First-principles data

Formula	Symmetry	System	experimental value	Method	Remark	Vacuum work function [eV]
WNbS$_4$	Cm	2D sheet, number of layers: 2	-	PBE+D3(BJ)	-	5.92
Si$_3$C	R3m	(11-20) facet, film thickness 9.9 Å	-	LDA	-	4.88
SnPtMgLi	F-43m	(1 1 0) facet, film thickness 9.1 Å	-	PBEsol	-	3.67
C54 TiSi$_2$	-	(0 0 1) facet, film thickness 6.4 Å	TiSi2 (Fddd): work function 4 eV (approximate mid-value of reported values)	PBE	-	3.77
Sn$_2$Ge$_2$H	-	2D sheet, F substituted for the outermost H atoms	-	PBE+D3(BJ)	-	7.10
1T-TaSe$_2$	-	2D sheet, 1-layer slab	TaSe2 (P63/mmc): work function 5.5 eV (film, 4 layers, in-situ ultraviolet photoemission)	optB88-vdW	-	4.80
Mo$_2$WSi$_6$	C222	(0 0 1) facet, film thickness 13.2 Å	-	PBEsol	-	4.28
SnCuO$_2$	P4mm	2D sheet, 1-layer slab	-	LDA	-	5.57
SnPt	-	(10-10)-cut slab, around 7 angstroms thick, outermost tin swapped out for indium	-	r2SCAN	doubtful	3.99
TaS$_2$	-	neutral missing tantalum atom in a sheet, 36-site supercell	-	r2SCAN	-	5.32
FeB-type TiSi	-	(1 0 0) facet, film thickness 6.5 Å	-	LDA	-	3.23
TiSi2-type TiGe$_2$	-	(0 1 0) facet, film thickness 6.5 Å	-	PBE	-	4.55
froodite (PdBi$_2$)	-	(0 0 1) facet, film thickness 11.2 Å	-	PBE	-	4.11
Ge$_2$BiSbTe$_5$	Cm	(0 1 0) facet, film thickness 9.2 Å	-	PBEsol	-	4.56
InLiO	P4/mmm	(110) surface, 10.4 Å film	-	PBE	-	3.86
Ta2AsP	Imm2	(100) surface, 5.0 Å film	-	PBEsol	-	4.74
PbZnNP	P3m1	(11-20) facet, film thickness 7.5 Å	-	PBE+D3(BJ)	-	4.97
NiCuAl	I4mm	(110) surface, 12.3 Å film	-	PBEsol	-	4.85
bct Sn	I4/mmm	(100) surface, 10.9 Å film	Sn (I41/amd): work function 4.4 eV ((100) face)	PBE	-	4.01
Nb$_2$Ta$_2$BC	P-3m1	(10-10) facet, film thickness 8.1 Å	-	LDA	-	3.67
HfTaNbC3	P3m1	(11-20) surface, 9.5 Å film	-	r2SCAN	-	3.70
SnZrS$_2$Se$_2$	Pm	2D sheet, number of layers: 3	-	r²SCAN+rVV10	-	6.17
WTaS$_4$	-	vanadium incorporated on the tantalum sublattice in a sheet, 1 out of 6	-	PBEsol	-	5.85
Ti	-	(001) film, about 12 Å thick, with Fe for the outermost Ti	-	r2SCAN	-	3.92
PtIrGe$_2$	Pmc2$_1$	(0 1 0) facet, film thickness 6.3 Å	-	PBEsol	-	4.84
CoPdNiSi6	Imm2	(100) surface, 7.7 Å film	-	PBEsol	-	4.91
GaNb4Se8	F-43m	(001) surface, 15.5 Å film	-	PBEsol	-	4.89
Cu$_4$Pt	-	(001)-cut slab, film thickness ~13 Å, {110}-oriented with respect to the parent cubic axes, Ni in place of the outermost Cu	-	WC	-	4.01
Mo$_2$W	Fmmm	(1 0 0) facet, film thickness 6.3 Å	-	WC	-	3.62
AlCo	R-3m	(10-10) facet, film thickness 3.9 Å	-	PBEsol	-	4.35
Co2B	I4/mcm	(101) surface, 7.9 Å film	-	PBEsol	-	4.83
WSe2	-	Br substituting for Se in a sheet, 1 in 24	-	PBE	doubtful: the k-mesh, or the interpolation on it, may be too coarse	3.60